DFT (PBE) run on NbAs [I41md] finished: volume = 18 Å³/atom; vs observed: volume 17.39 Å³/atom (diffraction)
MACE-MPA-0 (machine-learned potential) run on Zr3N2O3 [Cmc2_1, #36] finished: volume = 15 Å³/atom
DFT (PBE) run on NiSnC [F-43m, #216] finished: volume = 15 Å³/atom
DFT (PBE) run on LuNbO4 [P-4m2, #115] finished: volume = 11 Å³/atom